Rb3Mg2NiF9 (space group P63/mmc) by PBE+U -> maximum site-projected spin moment 1.850 μ_B
W3MoO12 (space group P4/mmm) by RPBE -> theoretical direct gap Eg,dir 0.318 eV
InBAsSb (space group R3m) by r2SCAN+D3(BJ) -> mean density of states in a window of roughly ±0.2 eV centred on EF 0.338 states/eV per atom, average band velocity magnitude at EF 8.153 10⁵ m/s
MgZnSe2 (space group Cm), biaxially strained by -1.6% in the (100) plane by HSE06@PBE -> theoretical electronic band gap 2.99 eV
CoNi2Si6 (space group I4/mmm), +2% strain applied along the [100] axis by DFT-PBE -> c lattice constant 16.02 Å, mass density 4.808 g/cc, average nearest-neighbor distance ⟨dNN⟩ 2.328 Å, distance from silicon to the closest atom in its first coordination shell 2.319 Å, longest center-to-vertex distance in the Si coordination polyhedron 2.727 Å, avg. transverse strain εT -0.573 %
RbBe2BO3F2 (space group R32) by HSE06@PBE -> theoretical electronic band gap 7.66 eV [experimental value: optical gap 7.75 eV (UV absorption edge)]
MgHfO3 (space group Cmce) by LAK -> directionally averaged hole effective mass (harmonic mean) 1.465 mₑ
CdGeAs2 (space group Aem2), biaxially strained by -0.8% in the (100) plane by DFT-HSE06 -> theoretical electronic band gap 0.00 eV [experimental value: unstrained CdGeAs2 (I-42d): band gap 0.53 eV (0 K)]
Li4Cl3Br (space group Cmmm) by vdW-DF2 -> lowest optical phonon frequency at Γ (imaginary shown as negative) 81.62 cm-1
Ge3Si3N8 (space group P-6), +3.6% equibiaxial strain in (0001), other strain components zero by PET-OMat-S (machine-learned potential) -> ΔE vs. the undeformed cell 42.49 meV/atom, mean in-plane normal stress in the tension-positive convention 15.15 GPa
SnSi3 (space group C2/m) by SCAN -> theoretical electronic band gap 0.00 eV
NiAuRuAl (space group Pmmm), at p = 9 GPa by DFT-PBE -> mean density of states in a window of roughly ±0.2 eV centred on EF 0.857 states/eV per atom, average band velocity magnitude at EF 2.494 10⁵ m/s
La2GaAlO6 (space group C2/m), -1% biaxial strain in the (001) plane by DFT (LDA) -> average volume per atom 10.8 A^3/atom
1T-SnSe2 (space group P-3m1) by GW (G₀W₀@PBE) -> theoretical electronic band gap 0.79 eV [experimental value: band gap 1.0 eV (CdI2 type (C6), indirect)]
CaTiN2 (space group P-6m2), cell parameters taken from SrTiN2 by DFT-PBEsol -> theoretical electronic band gap 0.00 eV
Sc2H3P3O9 (space group P63/m), biaxially strained by +1.2% in the (0001) plane by DFT-PBE -> average volume per atom 14.8 A^3/atom [experimental value: unstrained Sc2H3P3O9 (P63/m): volume 13.52 Å³/atom (293 K, diffraction)]
Ga5AlSb6 (space group Cm), +3.6% shear strain between [010] and [100] by DFT-PBEsol (remark: doubtful: the gap is so narrow that the bands may be crossed or inverted) -> theoretical electronic band gap 0.08 eV
vacancy-ordered double perovskite Cs2SnCl6 (space group Fm-3m), -3% biaxial strain in the (110) plane by PBE+D3(BJ) (remark: doubtful) -> directionally averaged hole effective mass (harmonic mean) 2.020 mₑ
CoZrNb2O8 (space group P2) by PBE+U -> length of lattice vector a 4.839 Å, unit-cell parameter b 5.814 Å, c lattice constant 5.156 Å, β angle of the conventional unit cell 90.80 °
zinc-blende SnGe by DFT-PBEsol -> average volume per atom 28.5 A^3/atom
ε-FeSi (space group P213) by DFT-PBEsol -> bulk modulus B 240 GPa [experimental value: bulk modulus 172 GPa (B20, powder, X-ray diffraction in multianvil apparatus)]
BiMnO3 (space group R3) by DFT (LDA) (remark: not the ground state; doubtful: it includes the strain energy of another functional's geometry) -> ΔEf -1.65 eV per atom
MgMnZn8O10 (space group P3m1) by PBE+U -> length of lattice vector a 3.306 Å, c lattice constant 26.57 Å
SnSb (space group Pmna), -3% equibiaxial strain in (001), other strain components zero by DFT-PBEsol -> mean in-plane normal stress in the tension-positive convention -4.456 GPa